{"compound": "monoclinic ScGa5N6", "space_group": "Cm", "method": "GFN1-xTB (tight binding)", "bulk modulus [GPa]": 103}
{"compound": "trigonal ordered Na1.5Li1.5Bi", "space_group": "P3m1", "method": "HSE06@PBE", "computed band gap [eV]": 0.63}
{"compound": "δ-TiN", "system": "(001) plane strained biaxially by +1.2%", "measured": "unstrained TiN (Fm-3m): volume 9.49 Å³/atom (diffraction)", "method": "MEAM (force field)", "volume [Å³ per atom]": 9.8}
{"compound": "CuAu-ordered GaAs0.5P0.5", "space_group": "P-4m2", "system": "(001) plane strained biaxially by +1%", "method": "DFT-PBE", "energy relative to the unstrained cell [meV/atom]": 1.464, "mean in-plane stress, positive in tension [GPa]": 1.152}
{"compound": "Ga", "space_group": "Cmce", "method": "rSCAN", "density of states within about 0.2 eV of the Fermi level [states/eV per atom]": 0.201}
{"compound": "ScCoSi", "space_group": "Pnma", "system": "-2.25% uniaxial strain along [100]", "method": "DFT-PBEsol", "longest distance from Sc to its first shell of neighbours [Å]": 3.317, "mean transverse strain [%]": 0.683}
{"compound": "orthorhombic PbBr2", "space_group": "Pnma", "system": "-1% axial strain in the [100] direction", "method": "r2SCAN+rVV10", "energy relative to the unstrained cell [meV/atom]": 0.304, "uniaxial stress, positive in tension [GPa]": -0.214}
{"compound": "HfTiSi2", "space_group": "Pmc21", "system": "+1.5% biaxial strain in the (001) plane, other dimensions held", "method": "DFT-PBE", "computed band gap [eV]": 0.00}
{"compound": "hexagonal AlGaSc2O6", "space_group": "P-6m2", "system": "(0001) plane strained biaxially by -1.2%", "method": "DFT-r2SCAN", "mean electron mass [electron masses]": 0.59}
{"compound": "tetragonal SnZrSrBaO6", "space_group": "P42/m", "method": "DFT-HSE06", "computed smallest direct gap [eV]": 5.841}
{"compound": "monoclinic TiBa2OF6", "space_group": "Cc", "measured": "volume 15.49 Å³/atom (diffraction)", "method": "PET-OMat-S (machine-learned potential)", "volume [Å³ per atom]": 16.2}
{"compound": "orthorhombic MoWP2I2", "space_group": "Pmc21", "system": "at 4 gigapascals", "method": "optB88-vdW", "volume [Å³ per atom]": 21.7}
{"compound": "orthorhombic ordered Zr0.75Hf0.25O2", "space_group": "Pmmm", "method": "DFT-PBEsol", "energy of formation [eV per atom]": -3.55}
{"compound": "MoCu2Al", "space_group": "F-43m", "system": "on the lattice of NiCu2Al", "method": "DFT-PBE", "remark": "doubtful", "net moment [μB per atom]": 0.22}
{"compound": "tetragonal Ti2SnBa3O9", "space_group": "P4/mmm", "system": "-1.6% axial strain in the [001] direction", "method": "DFT-PBE", "volume [Å³ per atom]": 13.5}
{"compound": "ZrTi2CoSi4", "space_group": "Pm", "method": "PET-OMat-S (machine-learned potential)", "remark": "without LO-TO splitting", "top optical phonon [cm⁻¹]": 449}